{"compound": "AsClHg3S4", "space_group": "P63mc", "system": "geometry optimized with r2SCAN", "method": "DD-RSH-CAM with spin-orbit coupling", "theoretical band gap [eV]": 2.69, "experiment": "optical gap = 2.41 eV (taken as an indirect gap, at room temperature, from a Tauc plot of absorption, on a single crystal)"}
{"compound": "Cl2CuO2Sr2", "space_group": "I4/mmm", "system": "at the r2SCAN-D3 optimized geometry", "method": "HSE06", "remark": "on the structure from r²SCAN+D3", "electronic permittivity": 3.78, "experiment": "electronic permittivity = 3.8 (quoted experimental value)"}
{"compound": "BeTe", "space_group": "F-43m", "method": "HSEsol", "bulk modulus [GPa]": 63, "experiment": "bulk modulus = 66.8 GPa (zinc blende (B3), powder, 300 K)"}
{"compound": "Ru3Sn7", "space_group": "Im-3m", "method": "r2SCAN", "formation energy [eV per atom]": -0.17}
{"compound": "O3-LiO2V", "method": "HSE06", "remark": "in its own antiferromagnetic order", "magnetic moment [μB per atom]": 0.00}
{"compound": "K2CrO4", "space_group": "Pnma", "method": "MS2", "theoretical least direct gap [eV]": 3.32}
{"compound": "B4Cr3", "space_group": "Immm", "method": "r2SCAN", "volume [Å³ per atom]": 8.2, "experiment": "volume = 8.20 Å³/atom (diffraction)"}
{"compound": "Ca4GdO(BO3)3", "space_group": "Cm", "system": "on the r2SCAN structure", "method": "HSE06", "remark": "on the structure from r²SCAN, of the electrons alone, at long wavelengths", "refractive index": 1.71, "birefringence": 0.0359, "experiment": "size of the birefringence = 0.035 (single crystal, at 532 nm)"}
{"compound": "ClOTi", "space_group": "Pmmn", "method": "r2SCAN0", "spin moment of Ti [μB]": 0.69}
{"compound": "cubic BaO3Sn", "space_group": "Pm-3m", "method": "r2SCAN", "theoretical least direct gap [eV]": 1.97, "experiment": "smallest direct gap = 3.5 eV (cubic perovskite, approximate)"}
{"compound": "C40 VSi2", "space_group": "P6422", "method": "r2SCAN+rVV10", "formation energy [eV per atom]": -0.49, "experiment": "formation enthalpy = -122 kJ/mol, or -0.422 eV/atom (298 K, Knudsen effusion mass spectrometry)"}
{"compound": "BaS2Sn", "space_group": "P21/c", "method": "BEEF-vdW", "formation energy [eV per atom]": -1.40}